First-principles data

Crystal; Space group; System; measured; Method; Remark; Result
TaAg2Al2Ge; I4/mmm, tetragonal; -; -; r2SCAN; -; volume 16.9 Å³ per atom
MgCdY6Al4; P4/mmm; -; -; HSE12; -; density of states within about 0.4 eV of the Fermi level 0.363 states/eV per atom
MgLaYAl; P-43m, cubic; -; -; r2SCAN; -; volume 27.4 Å³ per atom
Pt2BiSbAs2; P21, monoclinic; -; -; optPBE-vdW; -; volume 22.1 Å³ per atom
Fe5Pt4Ni; P4/mmm, tetragonal; -0.75% axial strain in the [001] direction; -; HSE06; doubtful; energy relative to the unstrained cell 0.503 meV/atom
Zn2GaAl; C2/m, monoclinic; (001) in-plane biaxial strain of -2.4%; -; PBEsol; -; mean in-plane stress, positive in tension -4.519 GPa
ZrCo2Al; Pm-3m; -; -; r2SCAN; doubtful; "shear modulus (Hill average) 79.63 GPa; Young's modulus (Hill average) 203.2 GPa; highest zone-centre vibration of the computed cell 327.2 cm⁻¹; energy relative to the Fm-3m order 114.6 meV/atom; Poisson's ratio (Hill average) 0.276; longitudinal speed of sound in a polycrystal 6.064 km/s"
Ba2ZnAl; Imm2; -1.5% biaxial strain in the (100) plane; -; r2SCAN; doubtful: the k-mesh, or the interpolation on it, may be too coarse; "density of states within about 0.2 eV of the Fermi level 0.757 states/eV per atom; mean Fermi velocity 3.791 10⁵ m/s; energy relative to the unstrained cell 3.066 meV/atom"
full-Heusler FeCo2Ga; -; pressurized to 3 GPa; FeCo2Ga (Fm-3m) at ambient pressure: volume 11.80 Å³/atom (diffraction); PBEsol; -; volume 11.2 Å³ per atom
Hf4Ru3Co; Pmmm, orthorhombic; (001) in-plane biaxial strain of -1%; -; r2SCAN; -; "density of states within about 0.2 eV of the Fermi level 0.355 states/eV per atom; spin polarisation near the Fermi level 42.96 %; largest spin moment on one atom 1.537 μB"
CAsF5N2OSe2; P21/c, monoclinic; constrained to the CAsF5N2OS2 lattice; -; HSE06+D3; -; mean electron effective mass 4.28 electron masses
PdTe5; Cmmm, orthorhombic; -; -; r2SCAN; -; volume 31.1 Å³ per atom
Mg4VO5; I4/m, tetragonal; 120° magnetic spiral; -; HSE06; -; net magnetic moment 0.00 μB per atom
Ti2RuNi2Si5; I4mm, tetragonal; ordered, space group I4mm, 56% unlike pairs; -; SevenNet-l3i5 (machine-learned potential); doubtful: it relaxed to a cell whose proportions differ from the given one's by over 8%; formation energy -0.50 eV per atom
Ti3TaCd2C2; P3m1, trigonal; -; -; LDA; -; density of states within about 0.2 eV of the Fermi level 0.652 states/eV per atom
K2NaAg3C6; C2/m; -; -; HSE06; -; volume 23.0 Å³ per atom
Cd4SSe2Te; I-42m, tetragonal; -; -; PET-MAD-S 1.6 (machine-learned potential); -; "shear modulus (Hill average) 14.53 GPa; Young's modulus (Hill average) 39.53 GPa; elastic constant C11 58.18 GPa; elastic constant C12 41.55 GPa; elastic constant C13 41.70 GPa; elastic constant C33 58.30 GPa"
NbZn2Tl; P4/mmm; -; -; r2SCAN; -; volume 17.1 Å³ per atom
kesterite-type copper zinc silicon sulfide; -; -; Cu2ZnSiS4 (phase not stated): optical gap 3.25 eV (300 K, unpolarized light, optical absorption); HSE12s; -; computed band gap 3.29 eV
FeSeO; P21/c; +2.4% biaxial strain in the (100) plane, other dimensions held; -; HSE06; doubtful: the k-points may have missed a band edge, or a crossing of bands; computed band gap 3.04 eV
Pb2MgSbBi; Cmc21, orthorhombic; -; -; HSE06; doubtful: the gap is so narrow that the bands may be crossed or inverted; computed band gap 0.14 eV
V7Ni; I4/mmm; -; -; MEAM (force field); -; bulk modulus 173 GPa
In2GaPAs2; I-4m2, tetragonal; -; -; LDA; -; volume 24.9 Å³ per atom
InGeP; P3m1; +1.5% biaxial strain in the (0001) plane; -; r2SCAN; -; computed band gap 0.17 eV